CdMoF6 in R-3, -1.6% biaxial strain in the (0001) plane
functional: PET-OMat-S (machine-learned potential)
remark: doubtful: it relaxed to a cell whose proportions differ from the given one's by over 8%
volume: 16.5 Å³/atom

Pb2Se3 in R-3c
functional: r²SCAN+rVV10
volume: 30.4 Å³/atom

Ta4Nb7 in P-1, under an applied pressure of 6 GPa
functional: PBEsol
volume: 17.0 Å³/atom

BaGa2B2Se7 in R32
functional: r²SCAN
volume: 32.9 Å³/atom

CrRu3 in Pm-3m, uniaxial strain ∥ [001]: +2.4%
functional: PBEsol
volume: 13.0 Å³/atom

CuBi in Pmma, under biaxial strain of +2% in the (001) plane
functional: rev-vdW-DF2
volume: 22.3 Å³/atom

Hf2V3Os in R-3m
functional: r²SCAN
volume: 16.1 Å³/atom

CF4 phase II
functional: HSE06+D3
remark: doubtful: two programs disagree under rev-vdW-DF2
volume: 13.4 Å³/atom
expt.: volume 13.32 Å³/atom (diffraction)